Calculated properties

r2SCAN meta-GGA run on Y2O3, (001) film, about 13 Å thick, with Gd for the outermost Y finished: electron affinity (EA) = 1.38 eV
DFT-LDA run on Ge₈S₃SeTe₄ (space group P1), B substitutional on Ge (BGe) (site 2 of 8), substitution level 1/16 (remark: doubtful: the moment doesn't fit the electron count, so bands are partly filled on this k-mesh) finished: computed electronic gap between occupied and empty levels = 0.000 eV
DFT (PBEsol) run on MgCo₅Ga₄ (space group P4/mmm), (110) surface, d_slab = 8.1 Å (remark: doubtful) finished: maximum atom-resolved spin moment = 0.785 Bohr magnetons
DFT (PBEsol) run on YScFe₂CGe₂ (space group Cm) finished: shortest interatomic distance d_min = 1.750 angstrom
PET-OMat-S (machine-learned potential) run on ScFeAl₅ (space group P4/mmm), neutral Sc on the Al site (ScAl) (12-fold site), 28-atom supercell, elemental reference states (remark: doubtful: the cell isn't fully relaxed) finished: energy of formation = 1.30 eV
r2SCAN meta-GGA run on Ag₂CrGaF₈ (space group Cmmm) finished: maximum atom-resolved spin moment = 2.524 Bohr magnetons
r2SCAN meta-GGA run on RuSn₄ (space group Ccce), (010) surface, d_slab = 11.8 Å finished: vacuum work function = 4.01 eV
rev-vdW-DF2 run on Hf6CuZn5 (space group Immm), (001) surface, 20.7 Å film finished: vacuum work function = 4.49 eV
HSE06 hybrid DFT run on Sr3GeO (space group Pnma), Se substituting for O, 1 in 8 (remark: doubtful: it includes the strain energy of another functional's geometry) finished: energy of substitution = 2.84 eV
r²SCAN+rVV10 run on NbWTe4 (space group Cm), sheet, 2 layers finished: vacuum work function = 5.15 eV
DFT (PBEsol) run on YAu₈Al₂ (space group C2/m) finished: incompressibility = 127 GPa
r2SCAN meta-GGA run on Ba2WInO6 (space group Fm-3m) finished: a = 8.263 angstrom
vdW-DF2 run on Ba₂Au₅Ge₃ (space group P-4m2), neutral Ar interstitial (Arᵢ), 30-atom supercell, elemental reference states (remark: doubtful: it includes the strain energy of another functional's geometry) finished: energy of formation = 4.81 eV
HSEsol run on ordered BaSe₀.₅Te₀.₅ (space group R-3m) finished: computed minimum direct energy gap = 2.689 eV
DFT (PBEsol) run on Ba₂ScO₄ (space group I4/mmm), (100) surface, d_slab = 8.3 Å finished: surface energy γ = 0.77 J m-2
HSE06 hybrid DFT run on NbPtGe (space group P-6m2), (11-20) surface, 10.8 Å film finished: computed band gap = 0.00 eV; vs measured: bulk NbPtGe (Pnma): band gap = 0 eV (metallic, no gap)
DFT (PBEsol) run on anti-CdCl2-type diyttrium carbide, (10-11) surface, d_slab = 12.2 Å finished: computed band gap = 0.00 eV; vs measured: bulk Y2C (R-3m): band gap = 0 eV (metallic, no gap)
MS-B86bl run on Mg₃YPd₄ (space group P4/mmm), Zr substitutional on Y (ZrY), substitution level 1/4 finished: electronic DOS in a window of about ±0.4 eV centered on the Fermi energy = 0.407 states/eV per atom
HSEsol run on TaNb₁₁, (001) surface slab, thickness of about 15 Å, with substitution of the outermost Nb by Ti finished: vacuum work function = 3.36 eV
HSE06 hybrid DFT run on ordered PtSe₁.₅Te₀.₅ (space group P2/m) finished: electronic DOS in a window of about ±0.4 eV centered on the Fermi energy = 0.189 states/eV per atom
MACE-MPA-0 (machine-learned potential) run on In2Ga2P3As (space group Pm), Ge substituting for In (site 1 of 4), 1 in 8 finished: energy of substitution = 0.97 eV
vdW-DF-cx run on Pd4In3Al (space group R3), neutral Al vacancy, 32-atom cell, from the pure elements (remark: doubtful: it includes the strain energy of another functional's geometry) finished: energy of formation = 2.95 eV
SevenNet-0 (machine-learned potential) run on Ba₃CaRu₄O₁₂ (space group Amm2) finished: incompressibility = 144 GPa
LDA (VWN) run on Ca3Ir4Sn4 (space group I-43m), (100) surface, 8.0 Å film finished: electronic DOS in a window of about ±0.2 eV centered on the Fermi energy = 0.712 states/eV per atom
MN12-L run on Sc₂WBiO₈ (space group Cmmm), S substitutional on O (SO) (next to 2 Sc and 1 W), substitution level 1/16 finished: electronic DOS in a window of about ±0.4 eV centered on the Fermi energy = 0.221 states/eV per atom
PET-OMAD-S (machine-learned potential) run on CsPbBr₃ (cesium lead bromide) (space group Cmcm) finished: ΔEf = -1.41 eV atom⁻¹
SevenNet-0 (machine-learned potential) run on LuAgTe₂ (space group P-42₁m), (100) surface, d_slab = 10.3 Å finished: surface energy γ = 0.35 J m-2
HSE06 hybrid DFT run on Ta₇V₆ (space group R-3m) (remark: doubtful: it includes the strain energy of another functional's geometry) finished: ΔEf = -0.10 eV atom⁻¹
r2SCAN meta-GGA run on Ag₅Te₂Se (space group C2/c) finished: average volume per atom = 26.2 Å^3/atom
HSE06 hybrid DFT run on Pd₆Ag₅Bi (space group Cmmm), (010) surface, d_slab = 18.7 Å finished: computed band gap = 0.00 eV
r2SCAN meta-GGA run on trigonal lithium hexafluorozirconate, (10-11) surface, d_slab = 9.5 Å finished: electron affinity (EA) = 3.19 eV
HSE06 hybrid DFT run on Ir2Si (space group Pnma), (001) surface, 7.6 Å film finished: computed band gap = 0.00 eV